gallium aluminum phosphide (GaAl2P3) (Cc) by r2SCAN => volume 20.4 Å³/atom
calcium niobium oxide (Ca2Nb2O7) (C2/m) by r2SCAN => volume 16.0 Å³/atom [expt.: Ca2Nb2O7 (Pna21): volume 12.72 Å³/atom (diffraction)]
titanium nickel aluminum oxide (Ti3NiAl2O) (Fd-3m) by r2SCAN => volume 12.9 Å³/atom [expt.: volume 13.16 Å³/atom (diffraction)]
gadolinium scandium oxide (Gd3ScO6) (Ia-3) by r2SCAN => volume 14.7 Å³/atom
antifluorite K2O by r2SCAN => volume 21.5 Å³/atom [expt.: volume 22.22 Å³/atom (diffraction)]
Ni2SiP4O14 (C2/c) by r²SCAN+U => volume 11.8 Å³/atom [expt.: volume 11.64 Å³/atom (295 K, diffraction)]
ordered Ge0.125Si0.875 (R-3m) by r2SCAN => volume 20.4 Å³/atom
delafossite-type CuNdO2 by r2SCAN => volume 17.2 Å³/atom [expt.: volume 16.99 Å³/atom (diffraction)]
lanthanum silver zinc arsenide (LaAgZnAs2) (P3m1) by r²SCAN+rVV10 => volume 22.5 Å³/atom
scheelite-type W2NdNaO8 (I-4) by HSE06 => volume 13.6 Å³/atom
Sc4NbN5 (I4/m) by r2SCAN => volume 11.1 Å³/atom
calcium cadmium selenide (CaCdSe2) (P4/nmm) by r²SCAN+rVV10 => volume 24.2 Å³/atom
goldmanite (V2Ca3Si3O12) by r²SCAN+U => volume 11.0 Å³/atom
Bi2DyO4Br (P4/mmm) by r²SCAN+rVV10 => volume 17.1 Å³/atom [expt.: volume 17.17 Å³/atom (diffraction)]
MgIn2N2 (R-3m) by r2SCAN => volume 14.6 Å³/atom
samarium manganese germanide (SmMn6Ge6) (P6/mmm) by r2SCAN => volume 14.8 Å³/atom
hafnium platinum carbide (Hf6PtC4) (C2/m) by r²SCAN+rVV10 => volume 15.0 Å³/atom
vanadium oxide (V6O13) (Fmmm) by r2SCAN => volume 11.3 Å³/atom [expt.: V6O13 (Pc): volume 11.54 Å³/atom (95 K, diffraction)]
CaCrO4 (I41/amd) by r²SCAN+U => volume 13.6 Å³/atom [expt.: volume 13.89 Å³/atom (diffraction)]
bismuth magnesium oxide (Bi3MgO7) (Pnma) by r2SCAN => volume 13.3 Å³/atom
ScNbO2(SeO3)2 (P21/c) by HSE06 => volume 15.7 Å³/atom
kesterite SnBeCu2Se4 by r²SCAN+rVV10 => volume 21.3 Å³/atom
elpasolite CuNaRb2F6 by r²SCAN+U => volume 14.6 Å³/atom
intermetallic MgMn2 (P6_3/mmc) by r2SCAN => volume 16.9 Å³/atom
intermetallic Ba2Au7In12 (P-6) by r2SCAN => volume 24.1 Å³/atom
Ga4CdP4S (R3m) by HSE06 => volume 21.3 Å³/atom
Hf2CN4 (P-3m1) by r²SCAN+rVV10 => volume 12.2 Å³/atom
CrB-type TaB by r2SCAN => volume 11.2 Å³/atom [expt.: volume 11.21 Å³/atom (diffraction)]
intermetallic La3RuAg (Cmcm) by r²SCAN+rVV10 => volume 29.0 Å³/atom
chalcopyrite CdSiP2 by r2SCAN => volume 21.2 Å³/atom
NaCl-type CeO by r2SCAN => volume 15.7 Å³/atom
wurtz-stannite SnCdLi2S4 by r²SCAN+rVV10 => volume 22.4 Å³/atom [expt.: volume 22.48 Å³/atom (296 K, diffraction)]